Simulation summary

formula  space group  case  functional  remark  result  experiment
niobium  Im-3m  -  GGA-PBEsol  -  bulk modulus 185 GPa  bulk modulus 170.2 GPa (bcc)
CaIn  Pm-3m  [111] axis strained by +2%, remaining dimensions unchanged  PET-MAD-S 1.6 (machine-learned potential)  -  energy relative to the unstrained cell 2.920 meV/atom; uniaxial stress, positive in tension 1.574 GPa  -
Na<sub>4</sub>Mn<sub>4</sub>PAs<sub>3</sub>  P4mm  under biaxial strain of +1.6% in the (100) plane  GGA-PBEsol  -  net moment 0.00 μB per atom  -
Ga3PAs2  Cc  +2.25% biaxial strain in the (010) plane  LDA  -  volume 22.2 Å³ per atom  -
Zn4SnSiO8  I-4  on the lattice of Zn4GeSiO8  LDA  -  mean electron mass 0.27 electron masses  -
Cu4Br3Cl  Pm-3m  -  GGA-PBE  -  density 5.713 g/cm³; mean distance to the nearest neighbour 2.679 Å; lattice constant a 5.358 Å; mean distance from the Cu site to its 6 nearest neighbours 2.679 Å  -
VNb<sub>3</sub>P<sub>4</sub>  Pmm2  -  GGA-PBE  -  energy of formation -0.96 eV per atom  -
lead scandium niobate  Amm2  -  GGA-PBEsol  doubtful  mean electron mass 0.98 electron masses  -
CuAu-ordered In<sub>0.5</sub>Ga<sub>0.5</sub>P  P-4m2  -  PET-OMAD-S (machine-learned potential)  -  volume 22.7 Å³ per atom  -
KNaSn<sub>7</sub>  P3m1  -  r2SCAN+SOC  doubtful  density of states within about 0.2 eV of the Fermi level 0.290 states/eV per atom  -
Al2PSb  R3m  -  HSE  -  computed band gap 1.12 eV  -
Sn3Sb2Te6  C2/m  +1% biaxial strain in the (010) plane  GGA-PBEsol  -  volume 32.2 Å³ per atom  -
cubic Rb2WBr6  Fm-3m, #225  -  GGA-PBEsol  -  computed band gap 0.00 eV  -
HgMnSSe  Cm  (001)-plane biaxial strain: +4.5%, cell clamped out of plane  PET-OMat-S (machine-learned potential)  doubtful  energy relative to the unstrained cell 33.05 meV/atom; mean in-plane stress, positive in tension 4.056 GPa  -
Ga<sub>5</sub>Sb<sub>3</sub>Bi<sub>2</sub>  R3m  -  PET-OMat-S (machine-learned potential)  -  bulk modulus 38 GPa  -
Cd<sub>2</sub>BeSeTe<sub>2</sub>  P3m1  -  revPBE+D3(BJ)  -  volume 27.4 Å³ per atom  -
WV<sub>3</sub>Si<sub>2</sub>Ge<sub>2</sub>  Pm  -  GGA-PBEsol  -  density of states within about 0.2 eV of the Fermi level 0.661 states/eV per atom  -
GeSi<sub>3</sub>C<sub>3</sub>Sn  C2  -  PET-OMAD-S (machine-learned potential)  -  lowest optical phonon at the zone centre (negative if imaginary) 104.7 cm⁻¹  -
NaNbV<sub>2</sub>O<sub>8</sub>  Pmmn  -  r²SCAN  -  largest spin moment on one atom 0.000 μB  -
HfLu  P-6m2  -  GGA-PBE  -  energy of formation 0.08 eV per atom  -
rutile titanium dioxide  P4<sub>2</sub>/mnm  under biaxial strain of -0.5% in the (001) plane  GW (G0W0@PBEsol)  -  computed band gap 3.20 eV  unstrained TiO2 (rutile, P42/mnm): band gap 3.0 eV (bulk)
PdPb<sub>2</sub>  I4/mcm  under 0.5 GPa  r²SCAN  -  volume 23.3 Å³ per atom  PdPb2 (I4/mcm) at ambient pressure: volume 22.95 Å³/atom (diffraction)
Ge2Sb2Te  -  sheet  GGA-PBEsol  -  energy of formation 0.27 eV per atom  -
SnSeTe  -  2D form  WC  -  work function 4.97 eV  -